Calculated properties

Task: estimate the PET-MAD-S 1.6 (machine-learned potential) result for Cd$_6$S$_5$Se (No. 156).
Answer: V/N 25.9 Å³/atom

Q: What does PBEsol give for TiNiTe4 (P2/m)?
A: The V/N is 24.2 Å³/atom.

Q: What does MACE-MPA-0 (machine-learned potential) give for NbSi3C2Ge2 (P3m1)?
A: The V/N is 14.5 Å³/atom.

Q: What does r²SCAN give for tetragonal potassium hexachlorostannate(IV) (-3% uniaxial strain along [001])?
A: The V/N is 27.7 Å³/atom.
In experiments on unstrained K2SnCl6 (P4/mnc), the volume is 27.61 Å³/atom (diffraction).

Q: What does LDA give for antifluorite Na2Se (Fm-3m) (+2% biaxial strain in the (110) plane)?
A: The V/N is 25.4 Å³/atom.
Experiment gives unstrained Na2Se (Fm-3m) a volume of 26.31 Å³/atom (diffraction).

Task: estimate the PBEsol result for LuLaPCl (R3m).
Answer: V/N 22.9 Å³/atom

Q: What does PBE+D3(BJ) give for In$_3$GaSe$_3$S (No. 156)?
A: The V/N is 27.2 Å³/atom.

Q: What does PET-OMAD-S+D3(BJ) (machine-learned potential) give for Hf2ZrS6 (C2/m) (-1% biaxial strain in the (001) plane)?
A: The V/N is 20.0 Å³/atom.

Task: estimate the r2SCAN+D3(BJ) result for ordered WS$_{0.75}$Te$_{1.25}$ (No. 6) (+1% uniaxial strain along [010]).
Answer: V/N 24.0 Å³/atom

Task: estimate the WC result for tin carbide (No. 186).
Answer: V/N 15.9 Å³/atom

Task: estimate the MACE-MPA-0 (machine-learned potential) result for NbMoCSi (No. 156).
Answer: V/N 13.0 Å³/atom

Task: estimate the PBE result for zirconium tantalum carbide (Zr$_2$TaC$_3$) (No. 164).
Answer: V/N 12.4 Å³/atom

Task: estimate the PBEsol result for the Ni-Ag-In compound NiAgIn (No. 156).
Answer: V/N 15.6 Å³/atom

Q: What does optB88-vdW give for tantalum niobium phosphide (TaNb$_2$P$_3$) (No. 38)?
A: The V/N is 16.3 Å³/atom.

Task: estimate the r²SCAN result for yttrium indium aluminum nitride (Y$_2$In$_3$AlN$_6$) (No. 8).
Answer: V/N 12.9 Å³/atom

Q: What does Stillinger-Weber (force field) give for cadmium zinc sulfide (Cd$_5$ZnS$_6$) (No. 156) (-1% biaxial strain in the (0001) plane)?
A: The V/N is 23.5 Å³/atom.

Task: estimate the PBEsol result for Ruddlesden–Popper KLaTiO$_4$ (+1% biaxial strain in the (001) plane).
Answer: V/N 14.1 Å³/atom
In experiments on unstrained KLaTiO4 (P4/nmm), the volume is 14.20 Å³/atom (298 K, diffraction).

Task: estimate the SevenNet-0 (machine-learned potential) result for LaLuCO (R3m) (+1.5% uniaxial strain along [0001]).
Answer: V/N 16.7 Å³/atom

Q: What does SevenNet-l3i5 (machine-learned potential) give for niobium bismuth oxide (NbBiO$_5$) (No. 9)?
A: The V/N is 13.5 Å³/atom.

Q: What does SevenNet-0+D3(BJ) (machine-learned potential) give for ordered Sn$_{0.25}$Si$_{0.75}$O$_2$ (No. 5)?
A: The V/N is 14.6 Å³/atom.

Q: What does MACE-MPA-0+D3(BJ) (machine-learned potential) give for ScHO$_2$ (No. 194)?
A: The V/N is 10.0 Å³/atom.

Q: What does LDA+U give for orthorhombic lanthanum borate (at 3 GPa)?
A: The V/N is 11.5 Å³/atom.
Experimentally, LaBO3 (Pnma) at ambient pressure has a volume of 12.39 Å³/atom (296 K, diffraction).

Q: What does PBE give for Hg$_2$ZnSTe$_2$ (No. 156)?
A: The V/N is 31.1 Å³/atom.

Q: What does PET-OMat-S (machine-learned potential) give for scandium indium yttrium nitride (Sc$_2$InYN$_4$) (No. 65)?
A: The V/N is 12.7 Å³/atom.

Task: estimate the SevenNet-0+D3(BJ) (machine-learned potential) result for HfZrO4 (I-4m2).
Answer: V/N 14.4 Å³/atom

Task: estimate the PBEsol result for barium zirconium titanium oxide (Ba$_2$ZrTiO$_6$) (No. 225).
Answer: V/N 13.6 Å³/atom

Task: estimate the Stillinger-Weber (force field) result for Cd5HgSe6 (Cm) (-2.4% uniaxial strain along [100]).
Answer: V/N 27.4 Å³/atom

Q: What does PBE give for ordered In$_{0.5}$Al$_{0.5}$ (No. 166)?
A: The V/N is 22.1 Å³/atom.

Q: What does Stillinger-Weber (force field) give for ordered Cd$_{0.75}$Zn$_{0.25}$S (No. 8) (-2.4% uniaxial strain along [100])?
A: The V/N is 23.2 Å³/atom.

Q: What does MACE-MPA-0 (machine-learned potential) give for MgSiSb$_2$ (No. 123) (remark: doubtful: it relaxed to a cell whose proportions differ from the given one's by over 8%)?
A: The V/N is 23.0 Å³/atom.

Q: What does PBE give for titanium tantalum carbide (TiTaC$_2$) (No. 166)?
A: The V/N is 10.7 Å³/atom.

Task: estimate the SevenNet-0 (machine-learned potential) result for the Nb-Mo-Co compound Nb$_3$MoCo$_{12}$ (No. 123) (+1% biaxial strain in the (001) plane).
Answer: V/N 12.1 Å³/atom